DFT results

DFT (PBE) run on WAs2 (tungsten diarsenide) (space group C2/m) finished: lattice constant a = 9.166 Å, lattice constant b = 3.350 Å, lattice constant c = 7.743 Å, density = 10.68 g/cm³, mean distance to the nearest neighbour = 2.568 Å, β of the conventional cell = 119.2 °; vs expt.: a = 9.079, b = 3.318, c = 7.692 Å (on the paper's own axes)
DFT (PBE) run on ZnSO4 (zinc sulfate) (space group F-43m) finished: lattice constant a = 7.876 Å, density = 2.195 g/cm³, mean distance to the nearest neighbour = 1.555 Å; vs expt.: ZnSO4 (zinkosite, Pnma): density = 3.883 g/cm³ (298 K)